When Pb2 Se4 Sn1 Zn1 (#10) is calculated with PET-OMAD-S (machine-learned potential) (remark: without LO-TO splitting), the highest zone-center phonon is 152 cm⁻¹.
We ran DFT-r2SCAN on Ca1 Cu2 Sn2 (#12) (fixed SrCu2Sn2 cell) (remark: without LO-TO splitting) and found that its highest zone-center phonon is 202 cm⁻¹.
When CoMoN2 (P63mc) is calculated with PET-OMat-S (machine-learned potential) (remark: without LO-TO splitting), the highest zone-center phonon is 751 cm⁻¹.
We ran SevenNet-0+D3(BJ) (machine-learned potential) on Ba2 F6 Zn1 (#164) (remark: without LO-TO splitting) and found that its highest zone-center phonon is 430 cm⁻¹.
When F6 Hf1 Sr1 (#225) (initial space group: Fm-3m) is calculated with DFT-PBEsol (remark: without LO-TO splitting), the highest zone-center phonon is 620 cm⁻¹.
We ran DFT-r2SCAN on wolframite indium tantalate (applied [100]–[010] shear of +2.25%) (remark: without LO-TO splitting) and found that its highest zone-center phonon is 821 cm⁻¹. In experiments on unstrained InTaO4 (P2/c), the highest zone-centre phonon is 829 cm⁻¹ (powder, Raman scattering).
When CuPt2Si (C2/m) is calculated with DFT-PBEsol (remark: without LO-TO splitting), the highest zone-center phonon is 324 cm⁻¹.
When Mn1 Rh1 (#221) is calculated with MACE-MPA-0 (machine-learned potential) (remark: without LO-TO splitting), the highest zone-center phonon is 197 cm⁻¹.
We ran DFT-PBEsol on α-PbO2-type germanium dioxide (applied [010]–[100] shear of +1.5%) (remark: without LO-TO splitting) and found that its highest zone-center phonon is 785 cm⁻¹. When unstrained GeO2 (rutile, P42/mnm) is measured, the highest zone-centre phonon is 870 cm⁻¹ (B2g Raman).
When NiAs-type aluminum arsenide (#194) (uniaxial strain ε = -1% along [0001]) is calculated with AM05 (remark: without LO-TO splitting), the highest zone-center phonon is 406 cm⁻¹. In the lab, unstrained AlAs (zinc blende, F-43m) shows a highest zone-centre phonon of 363 cm⁻¹ (Raman).
When 1T-palladium diselenide (external pressure of 20 GPa) is calculated with DFT-PBEsol (remark: without LO-TO splitting), the highest zone-center phonon is 267 cm⁻¹. In the lab, PdSe2 (orthorhombic puckered pentagonal layered, Pbca) at ambient pressure shows a highest zone-centre phonon of 271.5 cm⁻¹ (300 K, Raman).
When Al1 As3 Ga3 Sb1 (#6) is calculated with DFT-r2SCAN (remark: without LO-TO splitting), the highest zone-center phonon is 339 cm⁻¹.
When iron platinum (FePt) (#129) is calculated with SevenNet-0 (machine-learned potential) (remark: doubtful: it relaxed to a cell whose proportions differ from the given one's by over 8%; without LO-TO splitting), the highest zone-center phonon is 410 cm⁻¹.
We ran DFT-HSE06 on Ag1 Ni2 Pd1 Sn2 (#65) (remark: without LO-TO splitting) and found that its highest zone-center phonon is 246 cm⁻¹.
We ran PET-OMat-S (machine-learned potential) on Bi1 Li1 Rb2 (#63) (biaxial ε∥ = +1%, (001) plane) (remark: without LO-TO splitting) and found that its highest zone-center phonon is 389 cm⁻¹.
When Al1 Cu1 F5 (#71) is calculated with DFT-r2SCAN (remark: without LO-TO splitting), the highest zone-center phonon is 726 cm⁻¹.